DFT results

crystal & symmetry & measured & functional & static dielectric constant \\
\hline
Mg6SeS5 & C2/m, #12 & - & DFT (r2SCAN) & 15.3 \\
wolframite-type manganese molybdate & - & MnMoO4 (C2/m): static permittivity 8.5 (ceramic, microwave frequency) & r2SCAN+U and HSE06 & 16.8 \\
In2Ta3Cl9 & C2/m, #12 & - & r2SCAN and r2SCAN+rVV10 & 10.7 \\
TeSO5 & P-1, #2 & - & r2SCAN and r2SCAN+rVV10 & 21.1 \\
Cu2InAlTe4 & I-42m, #121 & - & r2SCAN and r2SCAN+rVV10 & 11.9 \\
BaEu2PtO5 & P-4b2, #117 & - & PBEsol+U & 29.9 \\
PtSe & P42/mmc & - & DFT (r2SCAN) & 16.1 \\
AgAsSe3F6 & C2/m, #12 & - & r2SCAN and r2SCAN+rVV10 & 7.2 \\
Sr2Ti3O8 & C2/m, #12 & - & DFT (r2SCAN) & 84.0 \\
Ag2Ru2O7 & C2/m & - & r2SCAN and HSE06 & 12.1 \\
magnesium pyrovanadate & P-1, #2 & static permittivity 10.5 (polycrystal, microwave dielectric measurement) & DFT (r2SCAN) & 11.8 \\
Ca6SnO8 & Fm-3m & - & DFT (r2SCAN) & 11.1 \\